Simulation summary

Crystal & Space group & System & experimental value & Method & Result \\
\hline
In2NSb & P-4m2 & - & - & r²SCAN & density of states within about 0.2 eV of the Fermi energy 0.395 states/eV per atom; ⟨v_F⟩ 4.469 10⁵ m/s; second-order elastic constant C11 74.50 GPa; second-order elastic constant C12 77.55 GPa; second-order elastic constant C13 61.76 GPa; second-order elastic constant C33 89.31 GPa \\
HfTaNb2N4 & Pmm2 & -1.5% (001) biaxial strain, out-of-plane dimension fixed & - & PBE & density of states within about 0.2 eV of the Fermi energy 0.317 states/eV per atom \\
Ce2Co2AlAs & P4mm & - & - & PBE & density of states within about 0.2 eV of the Fermi energy 1.584 states/eV per atom; spin polarisation of the electronic states near the Fermi level 72.41 %; maximum spin magnetic moment on a single atom 0.603 μ_B \\
MoP (molybdenum phosphide) & Fm-3m & - & - & PBE & density of states within about 0.2 eV of the Fermi energy 1.266 states/eV per atom; E − E(WC-type) 672.9 meV atom⁻¹ \\
Zr2NTe & Pmm2 & - & - & r²SCAN & density of states within about 0.2 eV of the Fermi energy 0.534 states/eV per atom \\
Ti2PtAu & P4/mmm & cell parameters taken from Ti2PtCu & - & RPBE & density of states within about 0.2 eV of the Fermi energy 1.395 states/eV per atom \\
Mo (molybdenum) & - & - & plasma energy = 7.2 eV (295 K, Drude fit); Mo (Im-3m): product of resistivity and mean free path = 7.7 10⁻¹⁶ Ω m² (film, 295 K, by Fuchs' model, Fuchs-Sondheimer fit of resistivity against thickness) & RPBE & density of states within about 0.2 eV of the Fermi energy 0.629 states/eV per atom; ⟨v_F⟩ 7.694 10⁵ m/s; free-carrier plasma energy averaged over all directions 8.420 eV; product of resistivity and electron mean free path, averaged over directions 6.168 10⁻¹⁶ Ω m² \\
HfTa3Si4 & Pmmm & at 10 GPa & - & r²SCAN & density of states within about 0.2 eV of the Fermi energy 0.369 states/eV per atom \\